Computed values

wurtzite indium antimonide (P63mc), biaxially strained by -0.5% in the (11-20) plane | revPBE+D3(BJ) (remark: without LO-TO splitting) | maximum zone-center phonon frequency (no LO-TO splitting) 185 1/cm [measured: unstrained InSb (zincblende, F-43m): highest zone-centre phonon = 179.6 cm⁻¹ (300 K, polarized micro-Raman)]
Si2CGe (R3m), under uniaxial strain of +1.5% in the [11-20] direction | PET-OMat-S (machine-learned potential) | volume per atom 15 Å3/atom
β-silicon nitride, under uniaxial strain of +1% in the [0001] direction | CHGNet 0.3.0+D3(BJ) (machine-learned potential) | elastic strain energy 1.153 meV per atom | uniaxial normal stress (compression negative) 3.544 GPa
ordered Ti0.5Zr0.5Si (Pmc21) | PBEsol | near-Fermi-level density of states (DOS, window half-width ≈ 0.2 eV) 0.311 states/eV per atom
ordered PdGe0.25Si0.75 (Pm) | LDA | volumetric mass density 8.289 g/cm^3 | average nearest-neighbor distance 2.420 angstrom | cell parameter a 5.549 angstrom | b 3.470 angstrom | unit-cell parameter c 6.061 angstrom | conventional unit-cell parameter β 90.01 °
EuMn4P12 (Im-3) | PBE+U | E_f -0.5 eV atom⁻¹
ordered In0.5Ga0.5Sb (F-43m) | LDA | volume per atom 31 Å3/atom
intermetallic YPb3 (Pm-3m) | PET-MAD-S 1.6 (machine-learned potential) | volume per atom 29 Å3/atom [measured: volume = 28.05 Å³/atom (diffraction)]
Sr4ZrTi3O12 (Pmmm), at 4 GPa | r²SCAN | directionally averaged hole effective mass (harmonic mean) 1.278 m₀
Zn2ScAl3O8 (zinc scandium aluminum oxide) (R-3m) | SevenNet-0 (machine-learned potential) | volume per atom 10 Å3/atom
intermetallic CoPd3 (P63/mmc) | EAM (force field) | volume per atom 14 Å3/atom
2H-tungsten ditelluride | GLLB-SC | effective mass of electrons 0.43 m₀
ZrMoN2 (zirconium molybdenum nitride) (P3m1) | LDA | near-Fermi-level density of states (DOS, window half-width ≈ 0.4 eV) 0.423 states/eV per atom
LiBSiS4 (I-4) | SevenNet-l3i5 (machine-learned potential) | Hill-averaged shear modulus G_H 24.82 GPa | Young's modulus (Voigt–Reuss–Hill average) 62.35 GPa | C11 70.48 GPa | C12 17.19 GPa | C13 36.17 GPa | C33 66.62 GPa
ScTaMgAs (Pmmn) | PET-OMAD-S (machine-learned potential) | volume per atom 20 Å3/atom
CuZnSn2O6 (copper zinc tin oxide) (R3) | PBE+D3 | N(E_F) 0.484 states/eV per atom | spin polarization near E_F -100 % | maximum local spin moment 0.623 Bohr magnetons
Fe7Co6Ni (P2/m), +1% biaxial strain in the (001) plane | r²SCAN | near-Fermi-level density of states (DOS, window half-width ≈ 0.4 eV) 0.518 states/eV per atom | spin polarization near E_F -48.34 % | maximum local spin moment 3.118 Bohr magnetons
MgBeSe2 (magnesium beryllium selenide) (R-3m) | PET-MAD-S 1.6 (machine-learned potential) | volume per atom 18 Å3/atom
ordered Cd0.25Zn0.75O (P3m1), biaxially strained by -0.75% in the (0001) plane | PBEsol | strain perpendicular to the (0001) plane 0.693 %
Ga3Al3As2Sb4 (Cm), -2.4% biaxial strain in the (100) plane | r²SCAN | volume per atom 26 Å3/atom
Al2SbP (R3m) | PBEsol | volume per atom 25 Å3/atom
ordered GaTe0.5Se0.5 (R3m) | PET-OMat-S+D3(BJ) (machine-learned potential) | bulk elastic modulus 28 GPa
Pb2ZnF6 (lead zinc fluoride) (I4/mmm) | rVV10 | volumetric mass density 7.697 g/cm^3 | average nearest-neighbor distance 2.241 angstrom | cell parameter a 4.027 angstrom | unit-cell parameter c 15.80 angstrom | d_avg (F site to first-shell neighbours) 2.576 angstrom
Bi2Te2Se, two-dimensional structure, biaxial in-plane strain ε = -0.75% | HSE06@PBE | calculated band gap 1.3 eV